tetragonal Pb<sub>2</sub>FeNbO<sub>6</sub> [P4/mmm] by DFT-LDA => density of states within about 0.2 eV of the Fermi energy 0.284 states/eV per atom, spin polarization P close to the Fermi level -44.25 %, highest spin moment of any atom 3.150 μB [experiment: PbFe0.5Nb0.5O3 (alloy, rhombohedral perovskite, R3): ordered moment = 2.55 μB (polycrystal, for Fe, 4.2 K, neutron diffraction)]
tetragonal V<sub>2</sub>Se<sub>5</sub> [I4/mmm] by DFT (PBE) => density of states within about 0.2 eV of the Fermi energy 0.733 states/eV per atom
L12 AuCu3 [Pm-3m], on the lattice of PdCu3 by DFT (PBE) => density of states within about 0.2 eV of the Fermi energy 0.283 states/eV per atom, G<sub>VRH</sub> 57.09 GPa, E<sub>VRH</sub> 154.9 GPa, single-crystal elastic constant C11 224.4 GPa, single-crystal elastic constant C12 158.1 GPa, single-crystal elastic constant C44 82.17 GPa [experiment: unstrained AuCu3 (Pm-3m): C11 = 190.7 GPa (single crystal), C44 = 66.3 GPa (single crystal); unstrained AuCu3 (fcc, Fm-3m): Young's modulus = 114.74 GPa (polycrystal); unstrained AuCu3 (fcc, Pm-3m): C12 = 138.3 GPa (single crystal, ordered)]
tetrataenite (NiFe), under biaxial strain of +2.4% in the (001) plane, other dimensions fixed by DFT (PBEsol) => density of states within about 0.2 eV of the Fermi energy 0.655 states/eV per atom, average electron speed at the Fermi level 4.579 10⁵ m/s, spin polarization P close to the Fermi level -47.64 %, highest spin moment of any atom 2.623 μB, strain energy 16.09 meV atom⁻¹, half-trace of the in-plane stress tensor (compression negative) 9.650 GPa [experiment: unstrained NiFe (alloy, Fm-3m): ordered moment = 2.6 μB (for Fe, neutron diffuse scattering)]
rock-salt TaC [Fm-3m], biaxial ε<sub>∥</sub> = +0.75%, (110) plane by DFT (PBE) => density of states within about 0.2 eV of the Fermi energy 0.309 states/eV per atom, average electron speed at the Fermi level 9.656 10⁵ m/s
tetragonal ZrNbO<sub>4</sub> [P4/mmm], ε = +2.4% along [001], all other strain components zero by DFT-LDA => density of states within about 0.2 eV of the Fermi energy 0.773 states/eV per atom, strain energy 9.745 meV atom⁻¹, uniaxial tensile stress (negative in compression) 12.18 GPa
cubic PtGe [F-43m] by WC => density of states within about 0.2 eV of the Fermi energy 0.440 states/eV per atom, average electron speed at the Fermi level 9.132 10⁵ m/s
trigonal HfMoSeTe<sub>3</sub> [P3m1], biaxial ε<sub>∥</sub> = +2%, (0001) plane by rev-vdW-DF2 => density of states within about 0.2 eV of the Fermi energy 0.242 states/eV per atom, strain energy 6.987 meV atom⁻¹, half-trace of the in-plane stress tensor (compression negative) 2.356 GPa